Simulation summary

When the (211) surface of FeOs (Pm-3m) is calculated with r2SCAN, the γ_surf is 3.07 J/m². When the (111) surface of CeIr2 (Fd-3m) is calculated with r2SCAN, the γ_surf is 1.83 J/m². We ran r2SCAN on Mg2InAlO5 (magnesium indium aluminum oxide) (R3m) and found that its formation enthalpy is -2.72 eV atom⁻¹. When FePd2 (P63/mmc) is calculated with r2SCAN, the density is 10.50 g/cm³, the energy relative to competing phases is 48 meV/atom, the cohesive energy is 4.40 eV atom⁻¹ and the DOS(EF) is 0.57 per eV per atom. We ran r2SCAN on Y11Ge10 (yttrium germanide) (I4/mmm) and found that its computed Eg is 0.00 eV. When Cu2WO4 (I-42d) is calculated with r²SCAN+U+rVV10, the density is 6.82 g/cm³ and the energy relative to competing phases is 175 meV/atom. When Zr3Te4 (zirconium telluride) (P-3m1) is calculated with r²SCAN+rVV10, the average volume per atom is 26.5 Å³ per atom. When Y3IrGe2 (yttrium iridium germanide) (Pnma) is calculated with r2SCAN, the average volume per atom is 23.2 Å³ per atom. In experiments on Zr3Sn (Pm-3n), the volume is 22.31 Å³/atom (diffraction). When the Zr-Sn compound Zr3Sn (Cmcm) (no spin) is calculated with r2SCAN, the average volume per atom is 22.8 Å³ per atom. We ran r2SCAN on the (110) facet of Mg-W-Ru compound Mg4W13Ru12 (I-43m) and found that its work function is 4.44 eV. Measurements on CaSiO3 (P-1) find a formation enthalpy of -390.6 kcal/mol, or -3.388 eV/atom (wollastonite, 298 K). When wollastonite (CaSiO3) (P-1) is calculated with r2SCAN, the formation enthalpy is -3.28 eV atom⁻¹. When CaZn4S5 (calcium zinc sulfide) (P2_13) is calculated with r²SCAN+rVV10, the average volume per atom is 20.0 Å³ per atom.